Computed values

Crystal  Symmetry  Case  Theory  Calculated band gap [eV]  experiment
Na3BiO4  P2/c  -  PBEsol  1.15  band gap 2.61 eV (monoclinic, powder)
CoIr₂Mo  I4/mmm  (100) surface plane, 7.6-Å-thick slab  vdW-DF-cx  0.00  -